{"formula": "WNbSe4", "sg": "C2/m, monoclinic", "xc": "rev-vdW-DF2", "remark": "doubtful: it includes the strain energy of another functional's geometry", "formation energy per atom [eV atom⁻¹]": -0.67}
{"formula": "ordered MoS0.5Te1.5", "sg": "P3m1, trigonal", "case": "Bi_Te defect (site 3 of 3), 1 out of 12", "xc": "r2SCAN+rVV10", "substitution energy E_sub [eV]": 0.99}
{"formula": "ordered W0.6Mo0.4Si2(0 0 1) surface", "sg": "C2/m, monoclinic", "case": "t_film = 14.8 Å", "xc": "DFT (PBE)", "workfunction [eV]": 5.06}
{"formula": "Ge8Te5Se3", "case": "sheet", "xc": "revPBE", "hole eff. mass (directional harmonic avg.) [mₑ]": 0.196}
{"formula": "AlInCu", "case": "(110) slab, about 9 Å thick, with gallium in place of the outermost indium", "xc": "DFT (PBE)", "mean nearest-neighbor separation [angstrom]": 2.521, "distance between the outermost atomic planes [angstrom]": 6.274, "nearest-neighbour distance from a substitution site to the rest of the slab [angstrom]": 2.465}
{"formula": "CaSeO3", "sg": "Pnma", "case": "(110) surface, 10.3 Å film", "xc": "DFT (PBE)", "mean nearest-neighbor separation [angstrom]": 1.840, "film thickness (nucleus to nucleus) [angstrom]": 10.00, "min. internuclear distance [angstrom]": 1.691}
{"formula": "Ta2PdS2Se4", "sg": "Cm, monoclinic", "xc": "r2SCAN+rVV10", "electronic density of states near the Fermi level (within about 0.2 eV) [states/eV per atom]": 0.128}
{"formula": "PtZnAs2(11-20) surface", "sg": "R3m, rhombohedral", "case": "t_film = 4.1 Å", "xc": "DFT (PBE)", "surface energy per unit area [J/m^2]": 0.25}
{"formula": "SrSi(1 0 0) surface", "sg": "Cmcm, orthorhombic", "case": "t_film = 7.1 Å", "xc": "DFT-LDA", "electronic density of states near the Fermi level (within about 0.2 eV) [states/eV per atom]": 0.757}
{"formula": "RuMo3Si8", "sg": "Cmmm", "xc": "PW91", "electronic density of states near the Fermi level (within about 0.4 eV) [states/eV per atom]": 0.344}
{"formula": "perovskite SnBaO3", "xc": "PET-OMAD-S+D3(BJ) (machine-learned potential)", "longitudinal sound speed in the polycrystalline material [km/s]": 6.314, "shear sound speed (polycrystalline) [km/s]": 3.706, "Debye temperature Θ_D from the average sound velocity [K]": 510.2, "experimental value": "longitudinal speed of sound = 6150 m/s (cubic, single crystal, 298 K, flux-grown), transverse speed of sound = 3333 m/s (cubic, single crystal, 298 K, flux-grown), Debye temperature = 522 K (polycrystal, 95% dense, from elastic constants, ultrasonic pulse-echo sound speeds)"}
{"formula": "HfSiS", "sg": "P4/nmm", "xc": "DFT (PBEsol)", "remark": "doubtful", "lattice parameter c [angstrom]": 7.974, "experimental value": "a = 3.52, c = 8 Å (tetragonal PbFCl type)"}